Crystal & Symmetry & System & lab value & Theory & Remark & Result \\
\hline
GeSe & - & sheet & - & HSE06 & - & calculated band gap 1.5 eV \\
orthorhombic In2Sc4AlN7 & No. 44 & - & - & PBE & - & formation energy -1.1 eV/atom \\
orthorhombic ordered MoGe0.5Si1.5 & No. 38 & - & - & PBEsol & - & density of states within about 0.2 eV of the Fermi level 0.098 states/eV per atom \\
Ti3V2N5 & R-3m & at 10 GPa & - & PBEsol & doubtful & density of states within about 0.2 eV of the Fermi level 0.472 states/eV per atom \\
trigonal Ru4Ir3 & No. 156 & P = 12 GPa & - & TPSS & - & density of states within about 0.4 eV of the Fermi level 0.831 states/eV per atom \\
cubic SrCaSn2O6 & No. 225 & - & - & rSCAN & - & calculated band gap 2.4 eV \\
tetragonal Co2GaSn & No. 123 & - & - & PBEsol & - & net magnetic moment 0.3 μB/atom \\
Mg2InAl3O8 & R-3m & -1.5% biaxial strain in the (10-10) plane & - & PBEsol & - & volume 10 Å³/atom \\
hexagonal RhCo & No. 187 & (10-10) biaxial strain, ε = -2.4% & - & PBEsol & without LO-TO splitting & highest zone-center phonon frequency 314 cm-1 \\
orthorhombic ordered Hf0.5Ti0.5O2 & No. 47 & - & HfTiO4 (orthorhombic alpha-PbO2 type, disordered, Pbcn): formation enthalpy -2034 kJ/mol (powder, 298 K, oxide-melt solution calorimetry with tabulated oxide enthalpies) & LAK & doubtful: it includes the strain energy of another functional's geometry & formation energy -3.6 eV/atom \\
orthorhombic ordered Ge0.25Si0.75O2 & No. 65 & - & - & RPBE & - & volume 9 Å³/atom \\
tetragonal Al4PAsSb2 & No. 82 & - & - & LDA & doubtful & static dielectric constant 12 \\
HfPtS2Te2 & - & sheet, +3% uniaxial strain in its plane, at right angles to a shortest lattice vector, other dimensions held & - & PBEsol & doubtful & density of states within about 0.2 eV of the Fermi level 0.229 states/eV per atom \\
monoclinic NbBiO5 & No. 9 & - & - & optB88-vdW & - & hole mass (harmonic mean over directions) 2.337 m_e \\
monoclinic TiYTa2O8 & No. 5 & - & - & PBE & doubtful: the gap is so narrow that the bands may be crossed or inverted & calculated band gap 0.1 eV \\
rhombohedral PbGe3 & No. 160 & - & - & PET-OMAD-S (machine-learned potential) & without LO-TO splitting & highest zone-center phonon frequency 246 cm-1 \\